Relaxed structures from a DFT study of Pd on Ta's site in LiTaO3 (R3c)

They can include metastable forms and reference structures, such as a clean host or a free molecule. Learned potentials proposed many of the starting structures, and made any amorphous part.

A periodic cell (Li16O48PdTa15, charge +3, net moment 2 μB), relaxed in HSE06 with forces of up to 0.19 eV/Å left:
80
Lattice="5.1374 -8.8982 0 -5.1374 -8.8982 0 -5.1374 -2.9661 -9.201" pbc="T T T"
Li -7.667 -16.272 -9.139
Li -2.69 -16.338 -9.129
Li -5.094 -11.924 -9.143
Ta -5.249 -6.123 -8.624
Ta -5.142 -14.819 -8.483
Ta -2.554 -10.376 -8.48
Ta -7.726 -10.368 -8.44
O -1.682 -15.071 -7.563
O -4.269 -19.281 -7.539
O -4.12 -16.09 -7.497
O -6.764 -15.083 -7.509
O -4.548 -13.271 -7.523
O -1.504 -11.682 -7.539
O -4.196 -10.611 -7.507
O -1.931 -8.863 -7.506
O -7.069 -8.843 -7.499
O -4.148 -7.218 -7.5
O -6.792 -11.683 -7.417
Li -5.133 -17.638 -6.967
Li -2.558 -13.355 -6.959
O -4.692 -4.601 -6.997
Li -7.509 -13.466 -6.786
Li -5.144 -8.913 -6.824
Pd 0.044 -11.698 -6.359
Ta -2.544 -16.302 -6.174
Ta -5.12 -11.834 -6.187
Ta -2.597 -7.443 -6.188
O -0.395 -13.544 -5.889
O -3.601 -17.576 -5.197
O -3.117 -14.714 -5.205
O -6.172 -13.138 -5.201
O -3.461 -12.121 -5.217
O -0.75 -10.384 -5.194
O -5.731 -10.325 -5.203
O -3.583 -8.725 -5.208
O -0.928 -7.723 -5.219
O -6.064 -7.632 -5.205
O -3.093 -5.875 -5.2
O -3.532 -2.93 -5.2
Li -5.175 -14.872 -4.815
Li -2.513 -19.14 -4.546
Li -2.668 -10.405 -4.533
Li -5.013 -6.034 -4.491
Ta -5.137 -8.889 -3.869
Ta -2.769 -13.348 -3.761
Ta 0.038 -8.825 -3.824
Ta -2.487 -4.526 -3.799
O -1.542 -14.572 -2.982
O 0.937 -13.527 -2.976
O -1.952 -11.805 -2.965
O -1.631 -18.027 -2.906
O -4.117 -10.184 -2.893
O 1.007 -10.217 -2.945
O -1.597 -9.1 -2.881
O -4.516 -7.34 -2.931
O 0.698 -7.331 -2.881
O -1.555 -5.819 -2.86
O -1.929 -2.938 -2.899
O -4.3 -13.498 -2.799
Li -5.182 -11.75 -2.372
Li -2.448 -16.317 -2.303
Li -0.028 -11.861 -2.288
Li -2.638 -7.443 -2.288
Ta 0.01 -14.784 -1.594
Ta -2.563 -10.358 -1.556
Ta 2.55 -10.398 -1.576
Ta 0.004 -6.061 -1.511
O -1.057 -16.086 -0.689
O -0.626 -13.273 -0.63
O 1.555 -11.686 -0.613
O -0.936 -10.59 -0.612
O -3.219 -8.857 -0.577
O 1.964 -8.859 -0.598
O -3.505 -6.152 -0.626
O 1.615 -6.109 -0.555
O -0.73 -4.483 -0.591
O -0.925 -1.708 -0.588
O -3.603 -11.634 -0.525
O -0.988 -7.306 -0.55
Li -5.198 -8.833 -0.303

A periodic cell (Li16O48PdTa15, charge +3, net moment 2 μB), relaxed in DD-RSH-CAM with forces of up to 0.30 eV/Å left:
80
Lattice="5.1374 -8.8982 0 -5.1374 -8.8982 0 -5.1374 -2.9661 -9.201" pbc="T T T"
Li -7.663 -16.28 -9.142
Li -2.694 -16.333 -9.132
Li -5.099 -11.925 -9.149
Ta -5.244 -6.124 -8.626
Ta -5.141 -14.818 -8.488
Ta -2.544 -10.386 -8.48
Ta -7.737 -10.365 -8.43
O -1.665 -15.081 -7.558
O -1.486 -11.688 -7.56
O -4.263 -19.274 -7.52
O -4.111 -16.072 -7.494
O -6.749 -15.104 -7.506
O -4.573 -13.274 -7.52
O -4.177 -10.634 -7.502
O -1.943 -8.877 -7.498
O -7.086 -8.839 -7.492
O -4.135 -7.207 -7.502
O -6.789 -11.663 -7.408
Li -5.124 -17.618 -6.99
Li -2.561 -13.353 -6.972
O -4.685 -4.592 -7.012
Li -7.488 -13.482 -6.795
Li -5.144 -8.917 -6.835
Pd 0.044 -11.715 -6.386
Ta -2.543 -16.297 -6.171
Ta -5.125 -11.834 -6.187
Ta -2.591 -7.449 -6.189
O -0.371 -13.539 -5.916
O -3.603 -17.546 -5.183
O -3.1 -14.711 -5.2
O -6.176 -13.132 -5.196
O -3.482 -12.133 -5.204
O -0.744 -10.388 -5.192
O -5.719 -10.325 -5.202
O -3.589 -8.709 -5.204
O -0.931 -7.737 -5.219
O -6.071 -7.643 -5.203
O -3.072 -5.879 -5.204
O -3.535 -2.934 -5.211
Li -5.169 -14.865 -4.866
Li -2.516 -19.132 -4.55
Li -2.687 -10.409 -4.517
Li -5.008 -6.028 -4.509
Ta -5.138 -8.885 -3.872
Ta 0.038 -8.805 -3.816
Ta -2.48 -4.536 -3.797
Ta -2.781 -13.347 -3.75
O -1.546 -14.552 -2.973
O 0.947 -13.549 -2.98
O -1.978 -11.806 -2.958
O 1.006 -10.198 -2.951
O -1.618 -18.044 -2.905
O -4.111 -10.164 -2.893
O -1.586 -9.104 -2.869
O -4.535 -7.342 -2.928
O 0.684 -7.33 -2.861
O -1.946 -2.947 -2.896
O -4.299 -13.508 -2.785
O -1.554 -5.813 -2.846
Li -5.189 -11.742 -2.378
Li -2.439 -16.322 -2.295
Li -0.033 -11.862 -2.291
Li -2.647 -7.449 -2.272
Ta 0.009 -14.785 -1.598
Ta -2.568 -10.353 -1.553
Ta 2.545 -10.397 -1.585
Ta 0.004 -6.057 -1.501
O -1.061 -16.075 -0.691
O -0.607 -13.277 -0.628
O 1.545 -11.671 -0.614
O -0.953 -10.603 -0.605
O -3.214 -8.853 -0.573
O 1.979 -8.865 -0.6
O -3.515 -6.159 -0.627
O -0.712 -4.489 -0.573
O -0.941 -1.733 -0.597
O -3.614 -11.616 -0.524
O -0.997 -7.287 -0.538
O 1.608 -6.129 -0.546
Li -5.21 -8.833 -0.326

A periodic cell (Li16O48PdTa15, charge +2, net moment 3 μB), relaxed in DD-RSH-CAM:
80
Lattice="5.1374 -8.8982 0 -5.1374 -8.8982 0 -5.1374 -2.9661 -9.201" pbc="T T T"
Li -7.682 -16.285 -9.176
Li -2.602 -16.316 -9.176
Li -5.114 -11.899 -9.175
Ta -5.138 -14.832 -8.504
Ta -7.732 -10.387 -8.472
Ta -2.554 -10.406 -8.47
Ta -5.128 -5.91 -8.469
O -4.28 -19.467 -7.541
O -4.08 -16.075 -7.518
O -6.747 -15.119 -7.526
O -1.582 -15.003 -7.464
O -4.583 -13.285 -7.526
O -1.551 -11.769 -7.536
O -6.764 -11.663 -7.456
O -4.186 -10.636 -7.505
O -1.926 -8.918 -7.467
O -7.116 -8.845 -7.508
O -4.105 -7.205 -7.5
O -4.441 -4.355 -7.541
Li -5.086 -17.698 -6.982
Li -7.648 -13.443 -6.987
Li -2.679 -13.359 -6.983
Li -5.136 -8.904 -6.872
Pd 0.002 -11.865 -6.388
Ta -2.539 -16.315 -6.186
Ta -5.154 -11.848 -6.183
Ta -2.575 -7.445 -6.186
O -3.608 -17.569 -5.214
O -3.115 -14.738 -5.218
O -0.841 -13.193 -5.214
O -6.209 -13.132 -5.207
O -3.53 -12.136 -5.209
O -0.729 -10.468 -5.218
O -5.741 -10.324 -5.215
O -3.587 -8.709 -5.208
O -6.071 -7.65 -5.208
O -0.926 -7.714 -5.213
O -3.127 -5.88 -5.219
O -3.56 -3.033 -5.219
Li -5.133 -14.833 -4.67
Li -2.538 -19.173 -4.56
Li -2.671 -10.415 -4.563
Li -5.05 -6.01 -4.57
Ta -5.138 -8.899 -3.872
Ta -2.678 -13.36 -3.815
Ta 0.047 -8.797 -3.813
Ta -2.506 -4.543 -3.814
O 0.929 -13.566 -2.973
O -1.939 -11.811 -2.973
O 1.014 -10.205 -2.967
O -1.631 -18.039 -2.922
O -1.579 -14.613 -2.906
O -4.242 -13.555 -2.856
O -4.108 -10.186 -2.916
O -1.59 -9.12 -2.916
O -4.53 -7.356 -2.925
O 0.661 -7.339 -2.858
O -1.55 -5.794 -2.852
O -1.966 -2.951 -2.92
Li -2.514 -16.328 -2.268
Li 0 -11.868 -2.292
Li -2.605 -7.463 -2.271
Li -0.019 -2.918 -2.271
Ta -0.012 -14.829 -1.587
Ta -2.554 -10.379 -1.588
Ta 2.573 -10.401 -1.588
Ta 0.003 -5.934 -1.464
O -1.03 -16.115 -0.633
O -0.606 -13.296 -0.628
O -3.57 -11.655 -0.603
O 1.556 -11.675 -0.621
O -0.936 -10.612 -0.622
O 1.974 -8.868 -0.611
O -3.154 -8.838 -0.638
O -3.53 -6.163 -0.602
O -0.62 -4.407 -0.552
O -0.936 -1.735 -0.633
O -0.999 -7.232 -0.542
O 1.631 -6.148 -0.544
Li -5.133 -8.901 -0.063

A periodic cell (Li16O48PdTa15, charge +1, net moment 2 μB), relaxed in DD-RSH-CAM with forces of up to 0.15 eV/Å left:
80
Lattice="5.1374 -8.8982 0 -5.1374 -8.8982 0 -5.1374 -2.9661 -9.201" pbc="T T T"
Li -2.607 -16.311 -9.184
Li -5.12 -11.876 -9.169
Li -2.567 -7.419 -9.19
Ta -5.158 -14.825 -8.493
Ta -7.717 -10.398 -8.467
Ta -2.557 -10.406 -8.476
Ta -5.123 -5.915 -8.472
O -4.23 -19.491 -7.502
O -4.089 -16.077 -7.516
O -6.751 -15.084 -7.504
O -1.582 -15.004 -7.462
O -4.546 -13.286 -7.538
O -6.7 -11.655 -7.493
O -1.54 -11.723 -7.522
O -4.182 -10.625 -7.504
O -1.923 -8.892 -7.506
O -7.111 -8.84 -7.511
O -4.109 -7.22 -7.511
O -4.442 -4.38 -7.539
Li -5.085 -17.719 -7
Li -2.654 -13.333 -7.004
Li -5.134 -8.917 -6.881
Li -2.565 -4.438 -6.845
Pd 0.053 -11.904 -6.347
Ta -2.55 -16.312 -6.183
Ta -5.129 -11.871 -6.177
Ta -2.575 -7.456 -6.189
O -3.603 -17.583 -5.217
O -3.116 -14.742 -5.207
O -6.129 -13.162 -5.208
O -0.806 -13.231 -5.197
O -3.478 -12.124 -5.229
O -0.667 -10.505 -5.167
O -5.739 -10.345 -5.213
O -3.588 -8.726 -5.217
O -0.924 -7.751 -5.229
O -6.074 -7.656 -5.214
O -3.128 -5.939 -5.193
O -3.48 -3.21 -5.246
Li -2.646 -10.416 -4.564
Li 2.522 -10.406 -4.637
Li -0.058 -5.923 -4.614
Li -5.038 -6.047 -4.546
Ta -5.155 -8.911 -3.876
Ta -2.604 -4.415 -3.922
Ta -2.669 -13.352 -3.817
Ta 0.052 -8.797 -3.814
O -1.927 -11.807 -2.973
O -1.629 -18.021 -2.91
O -1.586 -14.608 -2.901
O 0.926 -13.585 -2.932
O -4.224 -13.523 -2.851
O -4.115 -10.189 -2.916
O 1.001 -10.181 -2.931
O -1.594 -9.113 -2.917
O -4.539 -7.363 -2.931
O 0.649 -7.317 -2.886
O -1.545 -5.71 -2.896
O -1.964 -2.911 -2.923
Li 0.006 -11.868 -2.291
Li -2.59 -7.394 -2.316
Li -0.039 -2.917 -2.266
Li 2.602 -7.408 -2.234
Ta -0.007 -14.828 -1.587
Ta -2.56 -10.372 -1.593
Ta 2.569 -10.393 -1.59
Ta -0.056 -5.905 -1.515
O -1.034 -16.117 -0.637
O -0.611 -13.297 -0.617
O -3.573 -11.66 -0.612
O 1.552 -11.669 -0.621
O -0.944 -10.608 -0.619
O 1.965 -8.859 -0.613
O -3.165 -8.847 -0.626
O -1.028 -7.221 -0.584
O -3.542 -6.17 -0.587
O 1.588 -6.159 -0.574
O -0.639 -4.387 -0.562
O -0.941 -1.721 -0.618
Li 5.124 -8.893 0

A periodic cell (Li16O48PdTa15, net moment 1 μB), relaxed in DD-RSH-CAM:
80
Lattice="5.1374 -8.8982 0 -5.1374 -8.8982 0 -5.1374 -2.9661 -9.201" pbc="T T T"
Li -5.116 -11.887 -9.177
Li -2.589 -7.438 -9.177
Li -0.01 -11.884 -9.142
Ta -5.156 -14.847 -8.481
Ta -7.716 -10.392 -8.473
Ta -2.557 -10.387 -8.471
Ta -5.126 -5.924 -8.479
O -4.211 -19.485 -7.506
O -4.115 -16.091 -7.49
O -6.766 -15.055 -7.509
O -1.605 -15.018 -7.499
O -4.539 -13.288 -7.538
O -6.698 -11.653 -7.489
O -1.545 -11.676 -7.492
O -4.183 -10.622 -7.504
O -7.099 -8.838 -7.525
O -1.958 -8.845 -7.531
O -4.12 -7.223 -7.509
O -4.492 -4.389 -7.524
Li -2.646 -13.326 -7.037
Li -5.122 -8.907 -6.888
Li -0.029 -8.948 -6.837
Li -2.619 -4.409 -6.846
Pd 0.058 -11.842 -6.309
Ta -2.543 -16.314 -6.189
Ta -5.129 -11.88 -6.178
Ta -2.572 -7.423 -6.179
O -3.552 -17.554 -5.184
O -3.078 -14.728 -5.225
O -6.122 -13.163 -5.197
O -3.472 -12.115 -5.234
O -5.729 -10.345 -5.212
O -0.563 -10.327 -5.217
O -3.57 -8.715 -5.209
O -6.056 -7.655 -5.226
O -0.941 -7.657 -5.227
O -3.167 -5.899 -5.207
O -3.457 -3.177 -5.237
O -0.803 -13.155 -5.149
Li -2.489 -10.426 -4.669
Li 2.538 -10.398 -4.634
Li -0.065 -5.993 -4.56
Li -5.049 -6.035 -4.544
Ta -0.014 -8.952 -3.916
Ta -5.143 -8.922 -3.877
Ta -2.607 -4.407 -3.915
Ta -2.66 -13.347 -3.825
O -1.622 -18.022 -2.91
O -1.584 -14.615 -2.898
O 0.918 -13.569 -2.931
O -4.226 -13.534 -2.881
O -1.945 -11.817 -2.939
O -4.137 -10.192 -2.889
O 1.018 -10.173 -2.888
O -1.632 -9.132 -2.921
O -4.536 -7.355 -2.94
O 0.577 -7.344 -2.938
O -1.579 -5.709 -2.893
O -1.961 -2.91 -2.916
Li -0.004 -11.859 -2.292
Li -2.584 -7.405 -2.336
Li 2.523 -7.425 -2.284
Li -0.05 -2.951 -2.224
Ta -0.009 -14.84 -1.584
Ta -2.565 -10.373 -1.587
Ta 2.569 -10.391 -1.58
Ta -0.041 -5.971 -1.576
O -1.019 -16.121 -0.621
O -0.608 -13.305 -0.61
O -3.57 -11.667 -0.606
O 1.56 -11.674 -0.607
O -0.94 -10.616 -0.621
O -3.171 -8.857 -0.606
O 1.976 -8.866 -0.592
O -1.027 -7.244 -0.593
O -3.531 -6.169 -0.604
O 1.604 -6.191 -0.61
O -0.603 -4.41 -0.593
O -0.932 -1.725 -0.622
Li -2.561 -4.452 -0.008

A periodic cell (Li16O48PdTa15, charge -1), relaxed in DD-RSH-CAM with forces of up to 0.20 eV/Å left:
80
Lattice="5.1374 -8.8982 0 -5.1374 -8.8982 0 -5.1374 -2.9661 -9.201" pbc="T T T"
Li 0.01 -11.861 -9.162
Li -5.129 -11.835 -9.165
Li -7.684 -7.432 -9.167
Li -2.594 -7.425 -9.167
Ta -5.141 -14.828 -8.491
Ta -7.731 -10.393 -8.477
Ta -2.549 -10.397 -8.476
Ta -5.137 -5.902 -8.472
O -4.201 -19.506 -7.484
O -4.128 -16.11 -7.482
O -6.757 -15.059 -7.485
O -1.612 -15.047 -7.493
O -4.528 -13.305 -7.489
O -6.707 -11.66 -7.491
O -1.558 -11.675 -7.475
O -4.194 -10.62 -7.514
O -1.956 -8.868 -7.498
O -7.101 -8.844 -7.517
O -4.119 -7.219 -7.51
O -4.514 -4.402 -7.483
Li -2.538 -13.332 -6.878
Li -5.137 -8.897 -6.877
Li -0.007 -8.928 -6.866
Li -2.599 -4.416 -6.873
Pd 0.003 -11.864 -6.269
Ta -2.566 -16.32 -6.184
Ta -5.137 -11.861 -6.182
Ta -2.575 -7.415 -6.184
O -3.575 -17.598 -5.204
O -3.169 -14.776 -5.213
O -6.16 -13.149 -5.21
O -3.521 -12.086 -5.201
O -5.746 -10.333 -5.213
O -3.582 -8.706 -5.208
O -0.944 -7.659 -5.209
O -6.082 -7.641 -5.203
O -3.177 -5.898 -5.204
O -0.966 -13.112 -5.106
O -0.604 -10.395 -5.116
O -3.562 -3.172 -5.114
Li -2.557 -10.398 -4.658
Li -2.58 -19.271 -4.625
Li -5.125 -5.917 -4.633
Li 0.002 -5.932 -4.576
Ta -2.549 -13.345 -3.902
Ta -5.139 -8.897 -3.852
Ta -0.009 -8.916 -3.899
Ta -2.586 -4.43 -3.902
Li -0.007 -11.864 -3.509
O -1.622 -18.032 -2.899
O -1.568 -14.634 -2.885
O -4.185 -13.573 -2.905
O 0.94 -13.593 -2.907
O -1.971 -11.808 -2.905
O -4.124 -10.178 -2.889
O 1.028 -10.182 -2.904
O -1.616 -9.115 -2.886
O -4.532 -7.37 -2.899
O 0.612 -7.375 -2.91
O -1.56 -5.73 -2.905
O -1.949 -2.931 -2.89
Li -2.578 -7.406 -2.278
Li 2.571 -7.425 -2.275
Li 0.006 -2.959 -2.275
Ta -0.018 -14.79 -1.569
Ta -2.525 -10.39 -1.574
Ta 2.542 -10.418 -1.572
Ta 0.001 -5.93 -1.587
O -1.017 -16.122 -0.609
O -3.569 -11.652 -0.587
O 1.968 -8.87 -0.595
O -3.176 -8.844 -0.611
O -1.02 -7.207 -0.593
O -3.532 -6.154 -0.588
O 1.617 -6.173 -0.592
O -0.595 -4.4 -0.6
O -0.942 -1.715 -0.604
O -0.639 -13.335 -0.536
O 1.598 -11.678 -0.534
O -0.96 -10.567 -0.53

A periodic cell (Li16O48PdTa15, charge -2, net moment 1 μB), relaxed in DD-RSH-CAM with forces of up to 0.11 eV/Å left:
80
Lattice="5.1374 -8.8982 0 -5.1374 -8.8982 0 -5.1374 -2.9661 -9.201" pbc="T T T"
Li -5.136 -11.829 -9.174
Li -7.667 -7.432 -9.176
Li -2.595 -7.439 -9.174
Li 0.01 -11.903 -9.103
Ta -5.139 -14.832 -8.488
Ta -7.736 -10.393 -8.476
Ta -2.543 -10.401 -8.471
Ta -5.116 -5.939 -8.496
O -4.393 -4.498 -7.634
O -4.189 -19.49 -7.499
O -4.129 -16.115 -7.481
O -6.758 -15.065 -7.491
O -1.602 -15.055 -7.49
O -4.525 -13.311 -7.486
O -6.7 -11.659 -7.492
O -1.573 -11.704 -7.52
O -4.195 -10.619 -7.512
O -1.941 -8.883 -7.482
O -7.097 -8.845 -7.513
O -4.109 -7.272 -7.527
Li -2.51 -13.338 -6.87
Li -5.135 -8.903 -6.892
Li -2.606 -4.421 -6.881
Li -0.005 -8.96 -6.821
Pd 0 -11.874 -6.276
Ta -2.57 -16.314 -6.184
Ta -5.135 -11.864 -6.181
Ta -2.569 -7.41 -6.18
O -3.579 -17.585 -5.2
O -3.171 -14.773 -5.216
O -6.154 -13.151 -5.212
O -3.523 -12.079 -5.202
O -5.75 -10.333 -5.211
O -3.582 -8.698 -5.2
O -6.083 -7.639 -5.199
O -0.951 -7.591 -5.189
O -3.197 -5.89 -5.22
O -0.987 -13.137 -5.092
O -3.544 -3.173 -5.086
O -0.696 -10.251 -5.029
Li -2.583 -10.382 -4.612
Li 2.535 -10.369 -4.623
Li -5.13 -5.906 -4.634
Li 0.008 -5.916 -4.537
Ta -2.536 -13.34 -3.904
Ta -5.142 -8.892 -3.856
Ta -0.046 -8.914 -3.892
Ta -2.593 -4.417 -3.907
Li -0.006 -11.837 -3.562
O -1.621 -18.026 -2.897
O -1.577 -14.635 -2.865
O -4.188 -13.561 -2.919
O 0.934 -13.594 -2.908
O -1.959 -11.787 -2.924
O -4.117 -10.17 -2.902
O 1.029 -10.172 -2.903
O -4.533 -7.367 -2.899
O 0.632 -7.331 -2.906
O -1.563 -5.734 -2.915
O -1.946 -2.932 -2.882
O -1.619 -9.062 -2.802
Li -2.574 -7.386 -2.252
Li 2.549 -7.418 -2.26
Li 0.018 -2.975 -2.262
Ta -0.018 -14.794 -1.568
Ta -2.529 -10.391 -1.569
Ta 2.541 -10.416 -1.572
Ta 0.008 -5.945 -1.608
O -3.567 -11.712 -0.664
O -1.007 -16.126 -0.603
O -3.188 -8.86 -0.593
O 1.957 -8.866 -0.605
O -1.018 -7.21 -0.597
O -3.522 -6.153 -0.602
O 1.625 -6.173 -0.594
O -0.615 -4.416 -0.637
O -0.95 -1.726 -0.616
O -0.636 -13.341 -0.531
O 1.593 -11.679 -0.532
O -0.967 -10.575 -0.518

A periodic cell (Li16O48PdTa15, charge -3, net moment 2 μB), relaxed in DD-RSH-CAM with forces of up to 0.14 eV/Å left:
80
Lattice="5.1374 -8.8982 0 -5.1374 -8.8982 0 -5.1374 -2.9661 -9.201" pbc="T T T"
Li -5.146 -11.814 -9.187
Li -7.657 -7.426 -9.184
Li -2.602 -7.446 -9.183
Li -0.001 -11.86 -9.04
Ta -5.139 -14.83 -8.485
Ta -7.721 -10.366 -8.489
Ta -2.575 -10.396 -8.485
Ta -5.119 -5.924 -8.49
O -4.196 -19.351 -7.64
O -1.69 -11.749 -7.638
O -4.387 -4.485 -7.638
O -4.127 -16.11 -7.482
O -6.755 -15.06 -7.484
O -1.6 -15.045 -7.476
O -4.53 -13.305 -7.488
O -6.718 -11.653 -7.474
O -4.232 -10.601 -7.522
O -1.954 -8.881 -7.481
O -7.069 -8.822 -7.523
O -4.111 -7.26 -7.521
Li -5.138 -8.897 -6.905
Li -2.491 -13.323 -6.84
Li -0.02 -8.973 -6.835
Li -2.628 -4.388 -6.827
Pd 0.001 -11.862 -6.297
Ta -2.576 -16.31 -6.182
Ta -5.136 -11.872 -6.178
Ta -2.564 -7.408 -6.179
O -3.572 -17.604 -5.211
O -3.215 -14.806 -5.199
O -6.115 -13.173 -5.197
O -3.517 -12.08 -5.208
O -5.744 -10.338 -5.201
O -3.579 -8.699 -5.197
O -6.089 -7.642 -5.193
O -0.946 -7.608 -5.195
O -3.185 -5.895 -5.213
O -1.039 -13.263 -5.031
O -0.692 -10.269 -5.025
O -3.403 -3.163 -5.032
Li -2.579 -19.26 -4.608
Li -2.576 -10.398 -4.611
Li -5.114 -5.923 -4.609
Li -0.001 -5.929 -4.504
Ta -2.524 -13.36 -3.895
Ta -5.139 -8.897 -3.861
Ta -0.033 -8.929 -3.895
Ta -2.58 -4.397 -3.889
Li 0 -11.858 -3.627
O -1.619 -18.037 -2.903
O -4.23 -13.566 -2.917
O 0.924 -13.594 -2.922
O -1.968 -11.793 -2.921
O -4.118 -10.171 -2.9
O 1.042 -10.196 -2.918
O -4.539 -7.368 -2.906
O 0.64 -7.349 -2.914
O -1.548 -5.777 -2.918
O -1.609 -14.651 -2.807
O -1.611 -9.073 -2.807
O -1.91 -2.959 -2.81
Li -2.557 -7.373 -2.241
Li 2.53 -7.42 -2.235
Li 0.03 -2.989 -2.238
Ta -0.014 -14.794 -1.565
Ta -2.53 -10.386 -1.57
Ta 2.544 -10.411 -1.566
Ta 0 -5.927 -1.629
O -3.57 -11.711 -0.662
O 1.916 -8.844 -0.665
O -3.483 -6.124 -0.662
O -1.005 -16.115 -0.604
O -3.179 -8.861 -0.603
O -1.008 -7.222 -0.624
O 1.621 -6.157 -0.622
O -0.616 -4.412 -0.623
O -0.952 -1.707 -0.599
O -0.629 -13.336 -0.522
O 1.595 -11.668 -0.519
O -0.967 -10.575 -0.516

A periodic cell (Li16O48PdTa15, charge -4, net moment 1 μB), relaxed in DD-RSH-CAM with forces of up to 0.20 eV/Å left:
80
Lattice="5.1374 -8.8982 0 -5.1374 -8.8982 0 -5.1374 -2.9661 -9.201" pbc="T T T"
Li -5.153 -11.805 -9.198
Li -2.605 -7.456 -9.193
Li -7.649 -7.428 -9.191
Li 0.014 -11.897 -8.958
Ta -5.141 -14.829 -8.476
Ta -7.728 -10.366 -8.482
Ta -2.568 -10.403 -8.475
Ta -5.099 -5.95 -8.506
O -4.251 -4.557 -7.782
O -4.201 -19.316 -7.665
O -1.706 -11.781 -7.68
O -4.123 -16.113 -7.484
O -6.756 -15.066 -7.485
O -1.591 -15.048 -7.46
O -4.527 -13.307 -7.483
O -6.71 -11.65 -7.465
O -4.232 -10.603 -7.518
O -1.949 -8.883 -7.469
O -7.061 -8.82 -7.521
O -4.105 -7.295 -7.531
Li -5.133 -8.9 -6.915
Li -2.426 -13.323 -6.813
Li -0.04 -9.03 -6.793
Li -2.658 -4.349 -6.804
Pd 0.006 -11.882 -6.282
Ta -2.581 -16.296 -6.185
Ta -5.138 -11.881 -6.177
Ta -2.551 -7.402 -6.171
O -3.584 -17.608 -5.216
O -3.229 -14.811 -5.191
O -6.106 -13.18 -5.19
O -3.515 -12.082 -5.206
O -5.74 -10.339 -5.196
O -3.587 -8.685 -5.191
O -6.095 -7.645 -5.184
O -0.944 -7.545 -5.18
O -3.199 -5.885 -5.222
O -1.057 -13.328 -5.029
O -0.837 -10.127 -4.994
O -3.352 -3.152 -5.031
Li -2.586 -19.251 -4.616
Li -2.635 -10.387 -4.595
Li -5.11 -5.931 -4.617
Li 0.005 -5.915 -4.482
Ta -2.518 -13.35 -3.889
Ta -5.145 -8.889 -3.862
Ta -0.037 -8.925 -3.891
Ta -2.589 -4.397 -3.885
Li -0.009 -11.845 -3.71
O -1.621 -18.039 -2.902
O -4.246 -13.563 -2.929
O 0.908 -13.592 -2.93
O -1.949 -11.774 -2.941
O -4.102 -10.161 -2.916
O 1.046 -10.214 -2.941
O -4.545 -7.361 -2.907
O 0.653 -7.317 -2.914
O -1.549 -5.788 -2.92
O -1.624 -14.646 -2.775
O -1.907 -2.969 -2.792
O -1.587 -9.042 -2.727
Li -2.544 -7.365 -2.221
Li 2.516 -7.411 -2.221
Li 0.041 -2.999 -2.237
Ta -0.017 -14.797 -1.56
Ta -2.527 -10.379 -1.566
Ta 2.543 -10.413 -1.564
Ta 0.004 -5.934 -1.636
O -3.569 -11.764 -0.74
O 1.899 -8.838 -0.684
O -3.469 -6.118 -0.679
O -1.005 -16.115 -0.602
O -3.184 -8.861 -0.597
O -1.007 -7.22 -0.618
O 1.626 -6.158 -0.619
O -0.631 -4.414 -0.641
O -0.959 -1.715 -0.605
O -0.626 -13.336 -0.517
O 1.588 -11.671 -0.519
O -0.968 -10.584 -0.503

A periodic cell (Li16O48PdTa15, net moment 1 μB), relaxed in DD-RSH-CAM with forces of up to 0.25 eV/Å left:
80
Lattice="5.1374 -8.8982 0 -5.1374 -8.8982 0 -5.1374 -2.9661 -9.201" pbc="T T T"
Li -5.12 -11.872 -9.156
Li -0.013 -11.872 -9.188
Li -7.699 -7.421 -9.173
Li -2.594 -7.429 -9.165
Ta -5.159 -14.841 -8.499
Ta -7.739 -10.396 -8.465
Ta -2.547 -10.391 -8.474
Ta -5.122 -5.905 -8.481
O -4.226 -19.482 -7.474
O -4.116 -16.084 -7.474
O -6.764 -15.062 -7.493
O -1.596 -15.017 -7.484
O -4.553 -13.288 -7.513
O -1.542 -11.684 -7.492
O -6.718 -11.648 -7.472
O -4.187 -10.622 -7.503
O -1.952 -8.864 -7.506
O -7.109 -8.836 -7.522
O -4.117 -7.218 -7.507
O -4.483 -4.383 -7.515
Li -2.638 -13.337 -7.07
Li -5.132 -8.902 -6.875
Li -0.012 -8.899 -6.864
Li -2.588 -4.437 -6.871
Pd 0.044 -11.851 -6.286
Ta -2.549 -16.314 -6.19
Ta -5.133 -11.866 -6.182
Ta -2.577 -7.425 -6.186
O -3.568 -17.56 -5.193
O -3.099 -14.729 -5.213
O -6.142 -13.156 -5.195
O -0.827 -13.179 -5.157
O -3.487 -12.109 -5.217
O -5.735 -10.34 -5.207
O -3.575 -8.709 -5.203
O -6.067 -7.657 -5.214
O -0.94 -7.662 -5.22
O -3.163 -5.895 -5.207
O -0.575 -10.397 -5.111
O -3.521 -3.159 -5.14
Li -2.533 -10.411 -4.655
Li -2.582 -19.261 -4.618
Li -5.06 -6.039 -4.564
Li -0.037 -5.968 -4.601
Ta -5.141 -8.919 -3.852
Ta -0.01 -8.901 -3.907
Ta -2.578 -4.43 -3.901
Ta -2.688 -13.35 -3.82
Li 0.039 -11.78 -3.269
O -1.943 -11.816 -2.952
O -1.618 -18.034 -2.896
O -1.594 -14.605 -2.892
O 0.9 -13.576 -2.948
O -4.25 -13.532 -2.874
O -4.119 -10.191 -2.889
O 1.035 -10.15 -2.889
O -1.618 -9.119 -2.895
O -4.546 -7.359 -2.917
O 0.593 -7.339 -2.92
O -1.589 -5.729 -2.878
O -1.967 -2.927 -2.889
Li -2.609 -7.421 -2.3
Li 2.557 -7.431 -2.278
Li -0.041 -2.924 -2.223
Ta -0.02 -14.796 -1.576
Ta -2.534 -10.382 -1.576
Ta 2.545 -10.41 -1.564
Ta -0.044 -5.961 -1.546
O -1.032 -16.112 -0.628
O -3.566 -11.666 -0.606
O -0.959 -10.578 -0.553
O -3.175 -8.851 -0.608
O 1.971 -8.87 -0.58
O -1.031 -7.24 -0.572
O -3.541 -6.164 -0.594
O 1.595 -6.177 -0.591
O -0.608 -4.412 -0.58
O -0.931 -1.721 -0.614
O -0.637 -13.331 -0.546
O 1.594 -11.673 -0.536
